First-principles data

Pb$_{3}$CdSeTe$_{3}$ in Cm, no. 8 by r2SCAN → calculated band gap 0.79 eV
AgPd$_{2}$Zn in Fm$\bar{3}$m, no. 225 by r2SCAN → energy of formation -0.33 eV/atom
rhenium(VI) chloride in P$\bar{3}$1m, no. 162, +2% biaxial strain in the (0001) plane, other dimensions held by r2SCAN+rVV10 → mean distance to the nearest neighbour 2.286 Å, shortest distance from Re to its first shell of neighbours 2.286 Å, longest distance from Re to its first shell of neighbours 2.286 Å
Mo$_{2}$IrCo$_{5}$ in Amm2, no. 38, +2.25% shear strain between [010] and [100] by PBEsol (remark: doubtful: two programs disagree under PBEsol) → refractive index at 589 nm 4.646, extinction coefficient at 589 nm 4.766, extinction coefficient at 193 nm 2.090
Ti$_{5}$Cu$_{4}$Al in P4/mmm, no. 123 by MACE-MPA-0 (machine-learned potential) → shear modulus (Hill average) 37.11 GPa, Young's modulus (Hill average) 100.8 GPa, elastic constant C11 143.0 GPa, elastic constant C12 96.19 GPa, elastic constant C13 112.4 GPa, elastic constant C33 140.4 GPa
C$_{14}$H$_{8}$Hg$_{2}$I$_{4}$S$_{6}$ in P$\bar{1}$, no. 2, +0.75% biaxial strain in the (001) plane by HSE06+D3 → longest distance from Hg to its first shell of neighbours 2.864 Å, strain normal to the (001) plane -0.914 %
1T-PtS2 in P-3m1, +3% biaxial strain in the (10-10) plane, other dimensions held by GFN1-xTB (tight binding) → calculated band gap 0.00 eV; vs experimental value: unstrained PtS2 (P-3m1): band gap = 0.95 eV
Zn$_{4}$Hg$_{3}$Se$_{3}$Te$_{4}$ in R3m, no. 160, +1% biaxial strain in the (0001) plane by Stillinger-Weber (force field) → energy relative to the unstrained cell 1.343 meV/atom, mean in-plane stress, positive in tension 0.771 GPa
TiCuAl$_{2}$ in P4/mmm, no. 123 by MACE-MPA-0 (machine-learned potential) (remark: doubtful: it relaxed to a cell whose proportions differ from the given one's by over 8%) → elastic constant C44 90.91 GPa, Poisson's ratio (Hill average) 0.289, longitudinal speed of sound in a polycrystal 6.668 km/s, transverse speed of sound in a polycrystal 3.630 km/s, elastic Debye temperature 493.9 K
tantalum disulphide in R$\bar{3}$m, no. 166 by r2SCAN+D3(BJ) → volume 19.7 Å³/atom; vs experimental value: TaS2 (Fmm2): volume = 35.06 Å³/atom (diffraction)
In$_{2}$Ga$_{2}$ZnCuO$_{8}$ in Pm, no. 6 by HSE06 → net moment 0.07 μB/atom
K$_{2}$MgI$_{4}$ in Cmmm, no. 65 by optB88-vdW → hole mass (harmonic mean over directions) 0.890 m_e
Lu$_{3}$Ga$_{2}$Al$_{2}$N$_{7}$ in R3m, no. 160 by r2SCAN+SOC (remark: doubtful: it includes the strain energy of another functional's geometry) → energy of formation -1.19 eV/atom
VWIr$_{10}$ in Imm2, no. 44 by r2SCAN → energy of formation -0.25 eV/atom
ZrPt$_{2}$In in P4$_{2}$/mmc, no. 131 by r2SCAN+SOC → volume 18.4 Å³/atom
Fe$_{7}$Ni$_{3}$ in C2/m, no. 12 by LDA → calculated band gap 0.00 eV